Simulation summary

Compound, Space group, System, Functional, Result, observed
tetragonal PbTiO3, -, -, DFT-PBEsol, lowest optical-branch frequency at the BZ center (negative for an imaginary mode) 90.02 1/cm; ε∞ (isotropic average) 7.170; long-wavelength refractive index n∞ averaged over polarisation directions 2.678; optical anisotropy Δn (ne − no) -0.109, "electronic permittivity 7 (300 K), refractive index 2.668 (ceramic, at 633 nm)"
AuCu2I3, "P3m1, #156", -, PET-OMAD-S (machine-learned potential), arithmetic mean of the Voigt and Reuss shear moduli 12.21 GPa; E_VRH 33.68 GPa; second-order elastic constant C11 59.03 GPa; second-order elastic constant C12 36.93 GPa; second-order elastic constant C13 37.05 GPa; second-order elastic constant C33 82.24 GPa, -
ordered In0.75Ga0.25P, "R3m, #160", -, GFN1-xTB (tight binding), lowest optical-branch frequency at the BZ center (negative for an imaginary mode) 39.67 1/cm, -
NiRu, "R-3m, #166", in the unit cell of NiCu, DFT-PBE, density of states within about 0.2 eV of the Fermi energy 1.081 states/eV per atom; mean carrier speed at the Fermi energy 4.308 10⁵ m/s; highest spin magnetic moment among all atomic sites 0.000 μB, -
SrO, "P4/nmm, #129", -, DFT (LDA), average volume per atom 15.5 A^3/atom, SrO (Fm-3m): volume 17.01 Å³/atom (diffraction)
PbZnGeSe4, "I-4, #82", in the unit cell of PbZnSiSe4, DFT-r2SCAN, calculated direct band gap 1.304 eV, -
ScInN2, R-3m, -2.4% biaxial strain in the (0001) plane, DFT-PBE, energy difference ΔE with respect to the unstrained lattice 19.83 meV per atom; mean in-plane stress (negative in compression) -10.98 GPa, -
Mn4Ni3Pd, "Im-3m, #229", biaxially strained by +1% in the (111) plane, SevenNet-0 (machine-learned potential), average volume per atom 13.6 A^3/atom, -
InSbSeTe2, "Imm2, #44", biaxially strained by +1.2% in the (001) plane, DFT-PBEsol, density of states within about 0.2 eV of the Fermi energy 0.440 states/eV per atom; energy difference ΔE with respect to the unstrained lattice 2.163 meV per atom; mean in-plane stress (negative in compression) 1.009 GPa, -
LaYAl2O6, I-42m, -, DFT-r2SCAN, CBM effective mass 0.64 m₀, -
TaTiN2, "P-6, #174", -, MACE-MPA-0 (machine-learned potential), arithmetic mean of the Voigt and Reuss shear moduli 109.8 GPa; E_VRH 290.5 GPa; second-order elastic constant C11 416.7 GPa; second-order elastic constant C12 225.1 GPa; second-order elastic constant C13 164.0 GPa; second-order elastic constant C33 521.5 GPa, -
NaNiTiF6, "P321, #150", -, PBE+U, formation enthalpy -3.04 eV/atom, -